First-principles data

Within HSE06, orthorhombic ScNbCo2Sb2 in Pmn2_1, #31 is found to have a computed bandgap of 1.23 eV.
monoclinic MgGa5 in C2/m, #12 was studied in HSE06, where its computed bandgap equals 0.00 eV.
Within MS-PBEl, a (100)-oriented surface of orthorhombic Mg3S2Se in Immm, #71 (7.4 Å thick layer) is found to have a computed bandgap of 2.22 eV.
A (100)-oriented surface of tetragonal BaMgBiH in P4/nmm, #129 (4.7 Å thick layer) was studied in HISS, where its computed bandgap equals 1.75 eV.
Within r2SCAN, a (001)-oriented surface of tetragonal SrPd4Si2 in P4_2/mnm, #136 (7.5 Å thick layer) is found to have a computed bandgap of 0.00 eV.
Measurements on SrNbNO2 (alloy, I4/mcm) find a band gap of 1.9 eV (optical absorption edge). tetragonal SrNbNO2 in I4cm, #108 was studied in HSE06, where its computed bandgap equals 2.77 eV.
Within HSE12+SOC, OsAl2B2 in P4/mbm is found to have a computed bandgap of 0.00 eV.
Within HISS+SOC, tetragonal PbClI in P4/nmm, #129 is found to have a computed bandgap of 2.99 eV.
A (10-10)-oriented surface of hexagonal IrGa2 in P-62m, #189 (12.3 Å thick layer) was studied in HSE06, where its computed bandgap equals 0.00 eV.
In experiments on bulk ScNbO4 (monoclinic wolframite-type, P2/c), the band gap is 4.8 eV (powder, UV-vis diffuse reflectance). Within HSE12s, a (110)-oriented surface of monoclinic ScNbO4 in C2/m, #12 (11.1 Å thick layer) is found to have a computed bandgap of 5.34 eV.
Within HSE12s, a (11-20)-oriented surface of rhombohedral CsYbS2 in R-3m, #166 (7.9 Å thick layer) (remark: 4f levels left out) is found to have a computed bandgap of 3.38 eV.
A (110)-oriented slab of MgYAuAg (~7 Å thick, outermost Ag replaced by Cu) was studied in HSE06, where its computed bandgap equals 0.00 eV.
A (10-10)-oriented surface of hexagonal YScPd in P-62m, #189 (18.3 Å thick layer) was studied in HSE06, where its computed bandgap equals 0.00 eV.
Within LDA, the (110) surface of Ge3C2 in Imm2 (8.1 Å film) (remark: doubtful: the gap is so narrow that the bands may be crossed or inverted) is found to have a computed bandgap of 0.11 eV.
A (001)-oriented surface of orthorhombic BaIrP in Cmce, #64 (15.4 Å thick layer) was studied in r2SCAN, where its computed bandgap equals 0.00 eV.
Within TPSSh, tetragonal Cs3TcO4 in I-42m, #121 is found to have a computed bandgap of 1.73 eV.
Within rVV10, a (100)-oriented slab of MgSnP (slab thickness of about 9 Å, indexed in the ordered cell, Mg atoms nearest the surface replaced with In) is found to have a computed bandgap of 0.00 eV.
Cd3Zn2SeTe4 in R3m was studied in OFR2, where its computed bandgap equals 0.65 eV.
Within HSE06, a (100)-oriented surface of tetragonal Mn2CoNi in I-4m2, #119 (7.0 Å thick layer) is found to have a computed bandgap of 0.00 eV.
AlB3PSb2As in Pm was studied in LAK, where its computed bandgap equals 0.00 eV.
trigonal MnNiS2O8 in P-3m1, #164 was studied in HSE06, where its computed bandgap equals 4.95 eV.
CoIrGeSi3 in Cm was studied in HSE06, where its computed bandgap equals 0.00 eV.
A (001)-oriented surface of orthorhombic Pb5Se4Te in Immm, #71 (10.9 Å thick layer) was studied in r2SCAN, where its computed bandgap equals 0.27 eV.
A (110)-oriented surface of tetragonal MgZnTe2 in I-42d, #122 (6.7 Å thick layer) was studied in PBEsol+D3(BJ), where its computed bandgap equals 2.04 eV.